Computed values

chalcopyrite CdSnP2 in I-42d by a fit to the RPA's screening (on r²SCAN's bands) -> screening parameter μ 1.19 Å⁻¹
rhombohedral Er6CsCI12 in R-3 by DFT-HSE06 -> D_calc 5.93 g/cc, energy relative to competing phases 13 meV per atom
monoclinic Ho5SiS5 in Cm by DFT-r2SCAN -> shear modulus μ 50 GPa, Young's modulus 122 GPa
wurtzite magnesium telluride(20-21) surface by DFT-r2SCAN (remark: may be polar) -> γ_surf 0.49 J/m²
Na2PtS2 in Cmc21, (011) surface by r²SCAN+rVV10 (remark: may be polar) -> γ_surf 0.66 J/m²
orthorhombic strontium orthoplumbate in Cmce by DFT-HSE06 -> calculated VBM–CBM gap 2.70 eV [lab value: Sr2PbO4 (Pbam): optical gap 1.75 eV (roughly, at room temperature, by diffuse reflectance, on a powder)]
Co2MnSn in Fm-3m, (210) surface by DFT-r2SCAN -> γ_surf 1.87 J/m²
tetragonal SnTiO4 in I4_1md by DFT-r2SCAN -> atomic volume 11.3 Å^3/atom
hexagonal Al2ScB6 in P6/mmm by DFT-r2SCAN -> mean imaginary relative permittivity ε″ due to interband transitions in the 800–2500 nm range 14.0, average C_abs/V of a small sphere in water (λ = 700–1350 nm) 4.6 μm² per μm³, average C_abs/V of a small sphere in water (λ = 400–700 nm) 19.5 μm² per μm³
orthorhombic Ga2Pd2Ca3(110) surface in Pbcm by DFT-r2SCAN -> electron work function 3.12 eV
orthorhombic AuRbS(130) surface in Cmcm by r²SCAN+rVV10 -> γ_surf 0.40 J/m²
triclinic Na3BiO(OH)4·2H2O in P-1 by DD-r²SCANH with spin-orbit coupling -> DD-r²SCANH direct–fundamental gap difference Eg,dir − Eg 0.08 eV
tetragonal La5SbTe4 in I4/m by r²SCAN+rVV10 -> total magnetic moment per atom 0.00 μB per atom
cubic Zn3Zr3O in Fd-3m by DFT-r2SCAN -> maximum local magnetic moment 0.04 μB, magnetization 0.03 T, absolute DOS spin polarization at EF 10 %
In3AlO6 in R3 by DFT-HSE06 -> calculated minimum vertical gap between the valence and conduction bands 3.49 eV
rhombohedral SnZrO3 in R-3 by r²SCAN+rVV10 -> atomic volume 17.2 Å^3/atom